Calculated properties

formula & space group & case & method & remark & result & measured \\
\hline
TbIn₃F₆ & No. 146 & (10-11) surface plane & r2SCAN & perhaps lowered by a distortion & surface energy γ 0.0 J/m^2 & - \\
NaMoO$_{2}$ & P$\bar{1}$ & - & r2SCAN & - & shear modulus 104 GPa; Young's modulus E 258 GPa & - \\
Cr2C & Pbcn & - & r2SCAN & - & E$_{form}$ 0.0 eV atom⁻¹ & - \\
Ga$_{5}$As$_{5}$H$_{5}$IBr$_{4}$ & Cm & - & r²SCAN+rVV10 & - & ρ 4.25 g cm⁻³; E$_{compound}$ − E$_{competing}$ phases 29 meV per atom; cohesive energy of the solid 2.87 eV atom⁻¹ & - \\
Mo$_{3}$B$_{4}$ & Immm & spin-orbit: if heavy & r²SCAN with the coupling to phonons & - & Sommerfeld coefficient γ (r2SCAN, SOC-corrected where applicable) 13.14 mJ/(mol K²) & - \\
ScSbO$_{4}$ & Cmmm & - & r²SCAN, Reuss's bound at 300 K & - & r2SCAN-calculated K$_{Reuss}$ at 300 K 179.5 GPa & - \\
PtAuTe4 & P2/m & (100) surface & r²SCAN+rVV10 & - & work function 4.9 eV & - \\
RbKTiMoN$_{4}$(101) & Pca2$_{1}$ & - & r2SCAN & may be polar & surface energy γ 1.1 J/m^2 & - \\
BaSrSbI & R3m & gap: HSE06, wavelength: 193, period: 100, width: 30, height: 150 & r²SCAN with the gap of HSE06, with independent particles & - & index of refraction of the film at 193 nm 1.55; film k at 193 nm 1.30 & - \\
RuOs3Si4 & Im-3m & (110) surface & r2SCAN & - & surface energy γ 1.8 J/m^2 & - \\
mercury indium selenide & I$\bar{4}$2m & - & r2SCAN & - & cell volume per atom 29 Å^3/atom & HgIn2Se4 (I-4): volume = 28.00 Å³/atom (diffraction) \\
TiO & P-62m & - & r²SCAN+U & - & cell volume per atom 10 Å^3/atom & TiO (Fm-3m): volume = 9.11 Å³/atom (diffraction) \\
NaLiPbSnBi6 & R3m & - & r²SCAN+rVV10 & - & ρ 8.49 g cm⁻³; cohesive energy of the solid 2.58 eV atom⁻¹; electronic density of states at the Fermi level N(E$_{F}$) 0.073 per eV per atom & - \\
IrTe$_{3}$(110) & Pca2$_{1}$ & - & r²SCAN+rVV10 & - & surface energy γ 0.7 J/m^2 & - \\
V$_{2}$MnFe$_{6}$Al$_{3}$ & Immm & - & r2SCAN & - & E$_{form}$ -0.2 eV atom⁻¹ & - \\
CaMg$_{5}$Ta$_{2}$O$_{2}$N$_{6}$ & Pm & - & r²SCAN, of the electrons alone, at long wavelengths & - & refractive index anisotropy (Δn) 0.194; refraction index 2.593 & - \\